Relaxed structures from a DFT study of interstitial Cr in Bi2Te3 (R-3m)

They can include metastable forms and reference structures, such as a clean host or a free molecule. Learned potentials proposed many of the starting structures, and made any amorphous part.

A periodic cell (Bi20CrTe30, charge +3, net moment 3 μB), relaxed in DD-RSH-CAM with forces of up to 0.11 eV/Å left:
51
Lattice="-10.9873 3.8061 0 -2.1975 6.3435 -10.4599 -2.1975 -8.8809 -10.4599" pbc="T T T"
Te -4.397 -2.544 -20.89
Bi -13.155 -0.027 -18.861
Bi -8.772 -0.048 -18.841
Te -13.217 2.507 -17.15
Te -10.978 -1.292 -17.072
Te -6.608 -1.319 -17.093
Te -13.187 -2.513 -14.314
Te -8.817 -2.474 -14.302
Te -4.405 -2.451 -14.318
Te -11.015 1.313 -14.335
Te -13.141 5.111 -14.283
Te -6.596 1.356 -14.191
Te -8.726 5.093 -14.21
Bi -6.61 -3.758 -12.596
Bi -13.249 0.022 -12.626
Bi -8.909 0.005 -12.554
Bi -10.99 3.778 -12.572
Bi -11.012 -3.778 -12.525
Bi -4.34 0.03 -12.497
Bi -13.1 7.555 -12.483
Bi -6.548 3.822 -12.275
Te -8.782 -5.068 -10.495
Te -4.415 -5.101 -10.518
Te -11.026 -1.243 -10.479
Te -6.629 -1.236 -10.518
Te -13.17 2.535 -10.516
Te -8.798 2.542 -10.411
Te -4.353 2.507 -10.408
Te -10.942 6.318 -10.448
Te -6.565 6.372 -10.408
Bi -4.433 -2.553 -8.653
Bi -2.249 -6.456 -8.468
Bi -8.867 -2.48 -8.441
Bi -6.642 1.24 -8.43
Bi -10.98 1.298 -8.357
Bi -2.072 1.264 -8.372
Bi -4.37 5.028 -8.33
Bi -8.719 5.054 -8.3
Te -6.646 -3.805 -6.727
Te -2.257 -3.823 -6.717
Te -4.386 -0.084 -6.735
Te -8.828 -0.033 -6.643
Te -6.575 3.721 -6.607
Te -2.164 3.743 -6.623
Te -10.954 3.762 -6.592
Cr -4.39 -2.533 -5.235
Te -8.752 2.569 -3.775
Te -4.372 2.589 -3.832
Te -2.136 -1.269 -3.738
Bi -2.209 1.317 -2.086
Bi -6.533 1.381 -1.999
